First-principles data

According to DFT-LDA, tetragonal AgSbSe₂ (#123) (-0.75% axial strain in the [110] direction) has a computed E_gap of 0.00 eV. When unstrained AgSbSe2 (Fm-3m) is measured, the band gap is 0.58 eV (298 K).
At the WC level, orthorhombic ordered TiSi₀.₅Ge₀.₅ (#51) (+2% (010) biaxial strain) shows a computed E_gap of 0.00 eV.
According to DFT (PBEsol), monoclinic ordered NiSi₀.₂₅Ge₀.₇₅ (#6) (+3% (010) biaxial strain) has a computed E_gap of 0.00 eV.
At the DFT (r2SCAN) level, rhombohedral ordered CGe₀.₅Si₀.₅ (#160) shows a computed E_gap of 1.74 eV.
According to hybrid DFT (HSE06), orthorhombic B₂NP (#44) has a computed E_gap of 0.43 eV.
At the DFT (PBEsol) level, TaNb3 (Fm-3m) (-2% biaxial strain in the (001) plane) shows a computed E_gap of 0.00 eV.
At the LAK level, monoclinic Sn₄AgAuPd₄ (#6) shows a computed E_gap of 0.00 eV.
According to PBE0@PBE, SnSSe (C2/m) (+1% uniaxial strain along [010]) has a computed E_gap of 1.96 eV. When SnSSe (alloy, P-3m1) is measured, the band gap is 1.59 eV (nanostructure, diffuse reflectance).
According to DFT-LDA, monoclinic ordered Rb₀.₅K₀.₅H₂N (#6) (under uniaxial strain of +1.5% in the [100] direction, other dimensions fixed) has a computed E_gap of 2.08 eV.
According to mBJ, rhombohedral ordered ScIn₀.₅Ga₀.₅Se₃ (#146) has a computed E_gap of 1.02 eV.
At the DFT (PBEsol) level, monoclinic ordered PdNi₃Ge₀.₅Si₃.₅ (#6) (-2.25% axial strain in the [010] direction) shows a computed E_gap of 0.00 eV.
At the DFT (r2SCAN) level, Ca2Ni6P5 (I4/mmm) (+3% uniaxial strain along [001]) shows a computed E_gap of 0.00 eV.
At the GW (G0W0 from PBE) level, rhombohedral ScLiF₄ (#166) (shear strain of +3% between the [0001] and [11̄00] directions) shows a computed E_gap of 10.29 eV.
According to LDA (VWN), Cd2PCl (R3m) (+2.4% biaxial strain in the (0001) plane) has a computed E_gap of 0.00 eV.
According to DFT-LDA, orthorhombic PtHfSi₂ (#26) (-3.6% (010) biaxial strain) (remark: doubtful: it relaxed to a cell whose proportions differ from the given one's by over 8%) has a computed E_gap of 0.00 eV.
According to hybrid DFT (HSE06), trigonal ordered ZrS₁.₅Te₀.₅ (#156) (in the unit cell of Mo₂S₃Te) has a computed E_gap of 0.00 eV.
According to MS2, TaNb3CP3 (R3m) has a computed E_gap of 0.00 eV.
According to DFT (r2SCAN), a sheet of CdBrI (biaxially strained in plane by +1.6%) has a computed E_gap of 3.13 eV.
According to DFT-LDA, monoclinic TaSbO₅ (#6) has a computed E_gap of 1.46 eV.
According to DFT (PBE), cubic Tl₃Lu (#221) has a computed E_gap of 0.00 eV.
According to DFT (r2SCAN), NiAl (R-3m) (started as C2/m) has a computed E_gap of 0.00 eV. Measurements on NiAl (CsCl structure, Pm-3m) find a band gap of 0 eV (metallic, no gap).
According to HSE06@PBE, a sheet of ordered MgI₁.₂₅Br₀.₇₅ has a computed E_gap of 4.70 eV.
At the DFT-LDA level, monoclinic Pd₃PtSiGe₃ (#6) (in the unit cell of PtNi₃SiGe₃) shows a computed E_gap of 0.00 eV.
At the HSE06@PBE level, InGa2AlAs4 (P-4m2) (-2.4% uniaxial strain along [100]) shows a computed E_gap of 1.09 eV.
According to GW (G0W0 from PBE), trigonal ordered WSe₀.₅Te₁.₅ (#156) has a computed E_gap of 1.05 eV.
At the HSE06@PBE level, trigonal ordered Mg₀.₅Zn₀.₅S₀.₇₅Se₀.₂₅ (#156) (+0.8% (101̄0) biaxial strain) shows a computed E_gap of 2.93 eV.
According to SCAN, hexagonal BN (-1.5% (0001) biaxial strain) has a computed E_gap of 4.13 eV. Experiment gives unstrained BN (hexagonal (h-BN), P63/mmc) a band gap of 5.8 eV (reflection).
According to HSE06@PBE, trigonal ordered In₀.₂₅Al₀.₇₅N (#156) (-1.5% (0001) biaxial strain) has a computed E_gap of 2.48 eV.
At the DFT (PBEsol) level, monoclinic HfGePbO₆ (#3) shows a computed E_gap of 2.08 eV.
At the DFT (PBE) level, Mo2SbS2 (P21/m) (-3% uniaxial strain along [001]) shows a computed E_gap of 0.00 eV.
At the DFT (PBE) level, rhombohedral LaFeO3 (R-3c) (at 6 GPa) shows a computed E_gap of 0.70 eV.
At the PBE0 level, hexagonal B₆N₅P (#187) shows a computed E_gap of 0.95 eV.